Crystal; Symmetry; System; Functional; Calculated smallest direct gap [eV]; experimental value
C; Fd-3m; -; GW (G0W0@PBE); 7.335; smallest direct gap = 7.3 eV (diamond, Γ25'v to Γ15c)
K1 Li1 Se1; P4/nmm, no. 129; +1.6% uniaxial strain along [100]; GW (G0W0@PBE); 4.236; -
B5 P3 Sb2; R3m, no. 160; -; PBE0; 2.767; -
Bi2 Ga4 Se6 Te3; -; atomically thin sheet, on the lattice of Bi2Sb4Se6Te3; GGA-PBE; 0.336; -
2H-CuScO2; P63/mmc, no. 194; -; SCAN; 2.603; CuScO2 (3-layer polytype, R-3m): optical gap = 3.88 eV (powder, UV-vis absorption spectra)
Sc4InAlN6; C2/m; +1% uniaxial strain along [001]; r²SCAN; 1.473; -
O2 Si1; P1, no. 1; -; SCAN; 6.449; O2 Si1 (P42/mnm): optical gap = 8.75 eV (single crystal, 290 K, optical absorption threshold)
Mg3 S1 Te2; P3m1, no. 156; -; HSE06@PBE; 2.457; -
2H-AlN; -; -; GW (G0W0@LDA); 6.044; band gap = 6.2 eV (2H, direct)
Zn5S2Se3; I-4m2; -; GGA-PBE; 1.397; ZnS0.4Se0.6 (alloy, F-43m): band gap = 2.83 eV (film, optical transmittance)
SnGe6SeTe6; Cm; -; HSE06@PBE; 0.625; -
Al1 Nb1 O4; Pnc2, no. 30; -2.25% biaxial strain in the (100) plane; GW (G0W0@PBE); 5.062; -
zinc-blende ZnSe; F-43m, no. 216; -; r²SCAN; 1.898; band gap = 2.7 eV (bulk)
In8 P7 Sb1; Cm, no. 8; -; HSE03; 0.268; -
O8 Ti3 Zr1; Amm2, no. 38; -; GGA-PBE; 3.056; -
wurtzite BeTe; P63mc, no. 186; -; HSE06@PBE; 3.487; BeTe (zinc blende, F-43m): smallest direct gap = 4.1 eV (300 K, optical reflection)
Hf5 N8 Si1; I-4, no. 82; -; r²SCAN; 2.190; -
Al1 As2 Ga3 P2; Pm, no. 6; -1.6% biaxial strain in the (001) plane; DFT-LDA; 1.065; -
MoWSe4; P-6m2; at 1.5 GPa; DFT-LDA; 1.310; MoWSe4 (alloy, P63/mmc) at ambient pressure: smallest direct gap = 1.6 eV (80 K, reflectance)
Cl8 Hf3 Na2; R3m, no. 160; +1.5% biaxial strain in the (11-20) plane; PBE0@PBE; 1.724; -
MgHgSe2; R3m; -; HSE06@PBE; 0.959; -
Mg4SSeTe2; P-42m; -1% biaxial strain in the (001) plane; GGA-PBEsol; 1.741; -
In1 N3 Sc1 Y1; Imm2, no. 44; -; r²SCAN; 1.970; -
S3 Se5 Sn4; Cm, no. 8; Cm order with 33% unlike pairs; DFT-LDA; 0.525; -
Ba2 Hf2 O5 S1; Pmmm, no. 47; at 12 GPa; PBE0@PBE; 4.166; -
In2 N5 Sc2 Y1; Imm2, no. 44; -1% biaxial strain in the (001) plane; DFT-LDA; 0.830; -
O6 Pb1 Sr1 Ti2; I-42m, no. 121; at 8 GPa; GGA-PBE; 1.823; -
K2AuAs; Cmcm; +2% biaxial strain in the (001) plane; HSE06@PBE; 1.631; -
Cl6 Cs4 Zn1; Im-3m, no. 229; +3% uniaxial strain along [001]; HSE06@PBE; 5.328; -
hexagonal WSi2; P6222, no. 180; -; HSE; 1.165; -
B1 Br4 Na1; Cmcm, no. 63; -; r2SCAN+D3(BJ); 4.891; -
MgZnO2; Cm; +0.75% biaxial strain in the (001) plane; HSE06@PBE; 3.675; MgZnO2 (alloy, P63mc): band gap = 4.5 eV (film)